compound; symmetry; case; theory; remark; result; experimental value
monoclinic Pd2AuAg; C2/m, No. 12; at 5 GPa; vdW-DF-cx; -; "N(EF) 0.520 states/eV per atom; average Fermi velocity 5.667 10⁵ m/s"; -
rock-salt indium arsenide; Fm-3m, No. 225; -; revTPSS; -; bulk modulus 73 GPa; bulk modulus = 40.6 GPa (6-coordinate, high-pressure phase)
orthorhombic ordered Ga0.2Al0.8P; Imm2, No. 44; -; GGA-PBEsol; -; softest optical mode frequency at q = 0 (negative if unstable) 87.13 cm⁻¹; -
CdTeMoO6; -; sheet; HSE06@PBE; -; theoretical minimum direct band gap 4.838 eV; -
trigonal NaLiNbSe2; P3m1, No. 156; -; PBE+D3(BJ); -; formation enthalpy -0.70 eV atom⁻¹; -
monoclinic ordered Ga0.4Al0.6Sb; C2, No. 5; -; GGA-PBEsol; -; theoretical minimum direct band gap 0.875 eV; -
RuCoPdNi; Pmmm; +3% biaxial strain in the (001) plane; PET-OMat-S (machine-learned potential); -; atomic volume 13.2 Å³/atom; -
rhombohedral ordered Hg0.2Cd0.8S; R3m, No. 160; -; GGA-PBEsol; -; average electron effective mass 0.07 mₑ; -
hexagonal Pt6Ge2Si; P-6, No. 174; -; GGA-PBEsol; -; bulk modulus 214 GPa; -
tetragonal FeGaAl2; P42/mnm, No. 136; -; GGA-PBE; -; formation enthalpy -0.31 eV atom⁻¹; -
fluorite calcium fluoride; -; uniaxially strained by +3% along [001]; revPBE+D3(BJ); -; theoretical minimum direct band gap 7.385 eV; unstrained CaF2 (Fm-3m): smallest direct gap = 12.1 eV (far-UV reflectance)
orthorhombic WAg; Cmmm, No. 65; -; MACE-MPA-0 (machine-learned potential); doubtful: it relaxed to a cell whose proportions differ from the given one's by over 8%; atomic volume 16.5 Å³/atom; -